First-principles data

| Formula | Symmetry | Theory | Remark | Result | experimental value |
|---|---|---|---|---|---|
| AgCrP₂Se₆ | #5 | DFT-PBE | - | maximum local moment m_max 2.78 μ_B; magnetic polarization J 0.13 T; energy of the lowest non-ferromagnetic order relative to the ferromagnetic state 0.0 meV per magnetic atom | - |
| MnTe₂ | #164 | DFT-r2SCAN | - | maximum local moment m_max 3.69 μ_B; magnetic polarization J 0.44 T; abs((N_↑ − N_↓)/(N_↑ + N_↓)) at E_F 69 %; energy of the lowest non-ferromagnetic order relative to the ferromagnetic state 56 meV per magnetic atom | MnTe2 (Pa-3): ordered moment 4.28 μB (for Mn, 4 K, neutron diffraction) |
| VTcCl₆ | #2 | r2SCAN+U | - | maximum local moment m_max 2.31 μ_B; magnetic polarization J 0.00 T; energy of the lowest non-ferromagnetic order relative to the ferromagnetic state -98 meV per magnetic atom | - |
| Ti4Si2O11 | P-1 | DFT-r2SCAN | - | maximum local moment m_max 0.62 μ_B; magnetic polarization J 0.13 T; abs((N_↑ − N_↓)/(N_↑ + N_↓)) at E_F 83 %; energy of the lowest non-ferromagnetic order relative to the ferromagnetic state 31 meV per magnetic atom | - |
| Cs₁₈Cu₅O₆Te₆ | #2 | DFT-r2SCAN | the magnetic order is undecided | maximum local moment m_max 0.16 μ_B; magnetic polarization J 0.01 T; energy of the lowest non-ferromagnetic order relative to the ferromagnetic state 0.0 meV per magnetic atom | - |
| Eu₂(BO₃)Br | #164 | DFT-PBE | - | maximum local moment m_max 6.78 μ_B; magnetic polarization J 1.28 T; abs((N_↑ − N_↓)/(N_↑ + N_↓)) at E_F 97 %; energy of the lowest non-ferromagnetic order relative to the ferromagnetic state 1 meV per magnetic atom | - |
| Pb₃W₂Tc₂O₁₃ | #1 | DFT-r2SCAN | - | maximum local moment m_max 1.50 μ_B; magnetic polarization J 0.00 T; energy of the lowest non-ferromagnetic order relative to the ferromagnetic state -46 meV per magnetic atom | - |
| Ni₅Be₂Al | #123 | DFT-r2SCAN | - | maximum local moment m_max 0.15 μ_B; magnetic polarization J 0.06 T; abs((N_↑ − N_↓)/(N_↑ + N_↓)) at E_F 54 %; energy of the lowest non-ferromagnetic order relative to the ferromagnetic state 1 meV per magnetic atom | - |
| CeTa3O9 | Pmmm | DFT-r2SCAN | - | maximum local moment m_max 0.92 μ_B; magnetic polarization J 0.00 T; energy of the lowest non-ferromagnetic order relative to the ferromagnetic state -1 meV per magnetic atom | - |
| K₄MgCr₂F₁₁ | #15 | r2SCAN+U | - | maximum local moment m_max 3.08 μ_B; magnetic polarization J 0.00 T; energy of the lowest non-ferromagnetic order relative to the ferromagnetic state -1.6 meV per magnetic atom | - |
| MgMn(OH)₆ | #146 | r2SCAN+rVV10 | - | maximum local moment m_max 2.54 μ_B; magnetic polarization J 0.00 T; energy of the lowest non-ferromagnetic order relative to the ferromagnetic state -1 meV per magnetic atom | - |
| Mn4FeCr3F20 | P-1 | DFT-HSE06 | - | maximum local moment m_max 4.19 μ_B; magnetic polarization J 0.76 T; energy of the lowest non-ferromagnetic order relative to the ferromagnetic state -19 meV per magnetic atom | - |
| LiNi₂ScO₄ | #65 | DFT-r2SCAN | - | maximum local moment m_max 1.57 μ_B; magnetic polarization J 0.00 T; energy of the lowest non-ferromagnetic order relative to the ferromagnetic state -185 meV per magnetic atom | - |
| CrGeP₂ | #122 | DFT-PBE | - | maximum local moment m_max 2.65 μ_B; magnetic polarization J 0.00 T; abs((N_↑ − N_↓)/(N_↑ + N_↓)) at E_F 0.0 %; energy of the lowest non-ferromagnetic order relative to the ferromagnetic state -61 meV per magnetic atom | - |
| Y₇CoI₁₂ | #148 | r2SCAN+U+rVV10 | the magnetic order is undecided | maximum local moment m_max 1.39 μ_B; magnetic polarization J 0.00 T; energy of the lowest non-ferromagnetic order relative to the ferromagnetic state 0.0 meV per magnetic atom | - |
| K5NiOTe2 | P21 | DFT-r2SCAN | - | maximum local moment m_max 0.79 μ_B; magnetic polarization J 0.00 T | - |
| Pb₂NiO₄ | #2 | r2SCAN+U | - | maximum local moment m_max 1.68 μ_B; magnetic polarization J 0.00 T; energy of the lowest non-ferromagnetic order relative to the ferromagnetic state -1 meV per magnetic atom | - |
| CaFe2O4 | Fd-3m | r2SCAN+U+rVV10 | - | maximum local moment m_max 4.02 μ_B; magnetic polarization J 0.00 T; energy of the lowest non-ferromagnetic order relative to the ferromagnetic state -18 meV per magnetic atom | CaFe2O4 (Pnma): ordered moment 4 μB (for Fe, 4.2 K) |
| EuAlSi | #187 | DFT-r2SCAN | - | maximum local moment m_max 6.82 μ_B; magnetic polarization J 0.00 T; abs((N_↑ − N_↓)/(N_↑ + N_↓)) at E_F 0.0 %; energy of the lowest non-ferromagnetic order relative to the ferromagnetic state -9 meV per magnetic atom | - |
| K₂MnF₆ | #164 | r2SCAN+U | - | maximum local moment m_max 2.50 μ_B; magnetic polarization J 0.00 T; energy of the lowest non-ferromagnetic order relative to the ferromagnetic state -1 meV per magnetic atom | - |
| MnSbF8 | C2/c | r2SCAN+U+rVV10 | - | maximum local moment m_max 3.26 μ_B; magnetic polarization J 0.00 T; energy of the lowest non-ferromagnetic order relative to the ferromagnetic state -10 meV per magnetic atom | - |
| Li₄Mn₃F₁₂ | #148 | r2SCAN+U | - | maximum local moment m_max 4.19 μ_B; magnetic polarization J 0.00 T; energy of the lowest non-ferromagnetic order relative to the ferromagnetic state -1 meV per magnetic atom | - |
| Ba₄Fe₃TiO₁₂ | #8 | DFT-r2SCAN | - | maximum local moment m_max 3.72 μ_B; magnetic polarization J 0.00 T; energy of the lowest non-ferromagnetic order relative to the ferromagnetic state -83 meV per magnetic atom | - |
| LaCrO4 | P21/c | r2SCAN+U | the magnetic order is undecided | maximum local moment m_max 0.77 μ_B; magnetic polarization J 0.14 T; energy of the lowest non-ferromagnetic order relative to the ferromagnetic state 2 meV per magnetic atom | - |
| NiV₂S₄ | #12 | DFT-r2SCAN | - | maximum local moment m_max 1.57 μ_B; magnetic polarization J 0.21 T; abs((N_↑ − N_↓)/(N_↑ + N_↓)) at E_F 100 % | - |
| ordered Cs₀.₅Rb₀.₅FeO₂ | #4 | r2SCAN+U | - | maximum local moment m_max 3.67 μ_B; magnetic polarization J 0.00 T; energy of the lowest non-ferromagnetic order relative to the ferromagnetic state -339 meV per magnetic atom | - |
| LiBa₂Fe₂N₃ | #15 | DFT-r2SCAN | - | maximum local moment m_max 2.48 μ_B; magnetic polarization J 0.00 T; energy of the lowest non-ferromagnetic order relative to the ferromagnetic state -432 meV per magnetic atom | - |
| VRuPt | Cmmm | DFT-r2SCAN | - | maximum local moment m_max 0.69 μ_B; magnetic polarization J 0.11 T; abs((N_↑ − N_↓)/(N_↑ + N_↓)) at E_F 30 % | - |
| Ce₂SeF₄ | #166 | DFT-r2SCAN | the magnetic order is undecided | maximum local moment m_max 0.94 μ_B; magnetic polarization J 0.00 T; energy of the lowest non-ferromagnetic order relative to the ferromagnetic state -1 meV per magnetic atom | - |
| FeVO₃ | #148 | DFT-r2SCAN | - | maximum local moment m_max 3.69 μ_B; magnetic polarization J 0.70 T; abs((N_↑ − N_↓)/(N_↑ + N_↓)) at E_F 100 %; energy of the lowest non-ferromagnetic order relative to the ferromagnetic state -169 meV per magnetic atom | FeVO3 (phase not stated): saturation moment per atom 0.03 μB (4.2 K, at 11 kG, weak net moment, vibrating coil magnetometer) |
| K4Ag5O10 | P2/m | DFT-r2SCAN | the magnetic order is undecided | maximum local moment m_max 0.10 μ_B; magnetic polarization J 0.04 T; abs((N_↑ − N_↓)/(N_↑ + N_↓)) at E_F 93 %; energy of the lowest non-ferromagnetic order relative to the ferromagnetic state 3 meV per magnetic atom | - |
| Fe8Ge | R-3 | DFT-r2SCAN | - | maximum local moment m_max 2.78 μ_B; magnetic polarization J 2.25 T; abs((N_↑ − N_↓)/(N_↑ + N_↓)) at E_F 17 %; energy of the lowest non-ferromagnetic order relative to the ferromagnetic state 252 meV per magnetic atom | - |